Computed values

According to PET-OMat-S+D3(BJ) (machine-learned potential), the tin bismuth selenide SnBiSe3 in R-3 has an average volume per atom of 29 Å³/atom.

At the r²SCAN+D3(BJ) level, C20H16 in P-1 (at 3 GPa) (remark: doubtful: the cell isn't fully relaxed) shows an average volume per atom of 8 Å³/atom. Measurements on C20H16 (P-1) at ambient pressure find a volume of 9.36 Å³/atom (143 K, diffraction).

According to DFT (r2SCAN), the niobium chromium boride NbCrB2 in Amm2 has an average volume per atom of 10 Å³/atom.

According to hybrid DFT (HSE06), ordered Ba0.5Ca0.5Mg2P2 in Cmme has an average volume per atom of 23 Å³/atom.

According to hybrid DFT (HSE06), ordered Zn0.6Hg0.4S0.8Te0.2 in Imm2 has an average volume per atom of 24 Å³/atom.

At the DFT-PBEsol level, ZnPb4S4Se in P1 shows an average volume per atom of 25 Å³/atom.

At the PET-OMat-S (machine-learned potential) level, chalcopyrite silver aluminum diselenide (-0.8% [110] uniaxial strain) shows an average volume per atom of 25 Å³/atom. As measured, unstrained AgAlSe2 (I-42d) has a volume of 23.83 Å³/atom (diffraction).

At the r²SCAN+D3(BJ) level, C14H6Mn2O6 in P-1 (at 3 GPa) shows an average volume per atom of 10 Å³/atom. When C14H6Mn2O6 (P-1) at ambient pressure is measured, the volume is 12.14 Å³/atom (150 K, diffraction).

At the DFT (r2SCAN) level, the calcium bismuth iodide Ca2BiI in R-3m shows an average volume per atom of 36 Å³/atom.

At the DFT (r2SCAN) level, the U-Os-Ni-Al compound U3Os2NiAl3 in P-62m (remark: doubtful) shows an average volume per atom of 18 Å³/atom.

According to DFT (r2SCAN), the Fe-Co-Pt compound Fe5Co2Pt in R3m (biaxially strained by +3% in the (0001) plane) has an average volume per atom of 13 Å³/atom.

At the EAM (force field) level, the Pd-Au compound PdAu2 in C2/m shows an average volume per atom of 16 Å³/atom.

At the SevenNet-l3i5 (machine-learned potential) level, the Ca-Zn-Al-Cd compound Ca8Zn6AlCd in Cmmm shows an average volume per atom of 26 Å³/atom.

According to SevenNet-0 (machine-learned potential), BaCu2GaS4 in I-42m has an average volume per atom of 22 Å³/atom.

At the rVV10 level, HfWSe4 in P2/m (+2.25% biaxial strain in the (001) plane) shows an average volume per atom of 24 Å³/atom.

According to HISS, the La-Pd-Rh compound La4Pd3Rh in P-1 has an average volume per atom of 25 Å³/atom.

At the rVV10 level, C5H9NO6S in P-1 (+1.5% uniaxial strain along [001]) shows an average volume per atom of 10 Å³/atom. As measured, unstrained C5H9NO6S (P-1) has a volume of 10.08 Å³/atom (295 K, diffraction).

According to TM, the Rh-Pd compound RhPd in I4_1/amd has an average volume per atom of 14 Å³/atom.

According to non-SCC DFTB (tight binding), low cristobalite (silicon dioxide) has an average volume per atom of 14 Å³/atom. Experiment gives SiO2 (P41212) a volume of 14.27 Å³/atom (296 K, diffraction).

At the PET-OMAD-S (machine-learned potential) level, the Au-Ag-Bi compound Au4Ag2Bi3 in C2/m shows an average volume per atom of 21 Å³/atom.

At the HISS level, Ca4Ni4Al in C2/m (+0.75% biaxial strain in the (010) plane) shows an average volume per atom of 21 Å³/atom.

According to r²SCAN+rVV10, In2Mg2O5 in P-3m1 has an average volume per atom of 12 Å³/atom.

According to DFT-PBEsol, the Ir-Ru-Zn-Ga compound IrRuZnGa in F-43m (biaxially strained by +1% in the (110) plane) has an average volume per atom of 14 Å³/atom.

According to r²SCAN-L, the Ru-Ag compound RuAg in Pm-3m has an average volume per atom of 16 Å³/atom.

According to DFT (r2SCAN), Au2NiSn in P4/mmm has an average volume per atom of 17 Å³/atom.

According to MACE-MPA-0 (machine-learned potential), the gadolinium nickel phosphide GdNi2P2 in I4/mmm (-1.6% [100] uniaxial strain) has an average volume per atom of 14 Å³/atom.

According to hybrid DFT (HSE06), the Ag-Cu-Al compound Ag4CuAl3 in P2/m has an average volume per atom of 16 Å³/atom.

At the EAM (force field) level, the Pd-Ni compound PdNi5 in P-62m shows an average volume per atom of 12 Å³/atom.

According to MACE-MPA-0 (machine-learned potential), Ta4MoRuC2N4 in Cm (biaxially strained by +1.5% in the (001) plane) (remark: doubtful: it relaxed to a cell whose proportions differ from the given one's by over 8%) has an average volume per atom of 11 Å³/atom.

According to GFN1-xTB (tight binding), the Cu-Ag compound CuAg6 in R-3m (at 10 GPa) has an average volume per atom of 17 Å³/atom.

At the DFT-PBEsol level, ordered Al2Te1.5Se1.5 in Cm shows an average volume per atom of 30 Å³/atom.

At the DFT-PBEsol level, NaNCO in R3m (biaxially strained by -2.4% in the (0001) plane) shows an average volume per atom of 14 Å³/atom. In experiments on unstrained NaNCO (R3m), the volume is 13.93 Å³/atom (diffraction).